DFT results

| formula | symmetry | theory | remark | formation enthalpy [eV per atom] | measured |
|---|---|---|---|---|---|
| MgCdZnTe3 | P3m1 | SevenNet-0+D3(BJ) (machine-learned potential) | - | -0.5 | - |
| HfNb<sub>2</sub>GeO<sub>8</sub> | Cm, #8 | DFT-r2SCAN | doubtful: it includes the strain energy of another functional's geometry | -2.8 | - |
| TiNb3Co8 | P-4m2 | MACE-MPA-0 (machine-learned potential) | - | -0.2 | - |
| Ti<sub>2</sub>NbVN<sub>4</sub> (titanium niobium vanadium nitride) | R3m, #160 | MACE-MPA-0 (machine-learned potential) | - | -1.4 | - |
| ZrWN<sub>2</sub> (zirconium tungsten nitride) | R-3m, #166 | DFT-PBE | doubtful: it includes the strain energy of another functional's geometry | -0.8 | - |
| Hf<sub>3</sub>Ge<sub>3</sub>N<sub>8</sub> | R-3m, #166 | PET-OMAD-S (machine-learned potential) | - | -0.8 | - |
| HfTiO<sub>4</sub> (hafnium titanium oxide) | Pc, #7 | MACE-MPA-0 (machine-learned potential) | - | -3.4 | HfTiO4 (orthorhombic alpha-PbO2 type, disordered, Pbcn): formation enthalpy -2034 kJ/mol (powder, 298 K, oxide-melt solution calorimetry with tabulated oxide enthalpies) |
| Cu2Tl2SSe3 | C2 | DFT (LDA) | - | -0.2 | - |
| In<sub>2</sub>NAs | P3m1, #156 | DFT (LDA) | - | 0.0 | - |
| Ag<sub>2</sub>H<sub>2</sub>OS | Pm, #6 | DFT-PBE | - | -0.3 | - |
| Sc2InGaSe6 | P-3m1 | DFT-PBE | - | -0.9 | - |
| TiVCu3Cd3 | P4mm | DFT-PBE | doubtful: it includes the strain energy of another functional's geometry | 0.2 | - |
| C<sub>5</sub>Si<sub>7</sub> | Cm, #8 | DFT-PBEsol | - | 0.3 | - |
| V2S5 | I4/mmm | DFT-PBE | - | -0.3 | - |
| FeNi3B4 | Pm | DFT-PBE | doubtful: it includes the strain energy of another functional's geometry | -0.3 | - |
| Ti<sub>3</sub>VWC<sub>5</sub> (titanium vanadium tungsten carbide) | R3m, #160 | SCAN | doubtful: it includes the strain energy of another functional's geometry | -0.7 | - |